Computed values

Compound; Symmetry; Case; Theory; Remark; Result; experiment
Co3CuNi4; #8; -; HSE06; doubtful: it includes the strain energy of another functional's geometry; formation energy -0.05 eV/atom; -
ordered In0.5Al0.5Cl3; #5; +0.5% uniaxial deformation along [100]; r2SCAN+D3(BJ); -; volume 24.3 Å³/atom; -
MnFe6Ge; P-6m2; +3.6% uniaxial strain along [11-20]; PBEsol; doubtful; magnetic moment 0.82 μB/atom; -
Li2CuPS4; #7; -; PET-MAD-S 1.6 (machine-learned potential); -; "shear modulus (Hill average) 20.37 GPa; Young's modulus (Hill average) 53.14 GPa; Poisson's ratio (Hill average) 0.304; longitudinal speed of sound in a polycrystal 5.257 km/s; transverse speed of sound in a polycrystal 2.787 km/s; elastic Debye temperature 349.2 K"; -
C6H10Se6; #5; under 6 GPa; r2SCAN+D3(BJ); -; volume 11.4 Å³/atom; -
ordered Hf0.5Ti0.5CoGe2; #99; -; PBEsol; -; volume 14.7 Å³/atom; -
Cu2TiTe3; P21/m; -; HSE06+D3(BJ); doubtful: it includes the strain energy of another functional's geometry; formation energy -0.44 eV/atom; -
Gd6GeTe3Se2; #12; -; HISS; not the ground state; volume 27.7 Å³/atom; -
Ba2Ag3Se2Te2; #139; -; LDA; doubtful: it includes the strain energy of another functional's geometry; formation energy -0.67 eV/atom; -
ordered In0.75Al0.25Sb0.375As0.625; #160; under 4 GPa; HSE06; -; calculated band gap 0.27 eV; -
Nb7W; #139; -; HSE06; doubtful: the k-mesh, or the interpolation on it, may be too coarse; "shear modulus (Hill average) 30.07 GPa; Young's modulus (Hill average) 85.86 GPa; elastic constant C11 230.9 GPa; elastic constant C12 213.4 GPa; elastic constant C44 21.52 GPa"; -
Cu2ZnSiS3Te; #1; -; PBEsol; -; "density 4.725 g/cm³; mean distance to the nearest neighbour 2.263 Å; lattice constant a 6.572 Å; lattice constant b 6.626 Å; lattice constant c 7.619 Å"; -
MgIrLi2; #123; -; PBEsol; -; volume 14.7 Å³/atom; -
Nb4GaS8; #216; under 4 GPa; r2SCAN; -; volume 18.6 Å³/atom; Nb4GaS8 (F-43m) at ambient pressure: volume 19.15 Å³/atom (50 K, diffraction)
Al5BNP3As2; #6; +1% biaxial strain parallel to (100); CAM-B3LYP; -; calculated smallest direct gap 3.608 eV; -
CCl3F3Ge; #12; -; HSE06+BSE; -; "binding energy of the lowest direct exciton 3.027 eV; energy of the lowest bright exciton 3.920 eV; refractive index at 589 nm with excitons 1.624"; -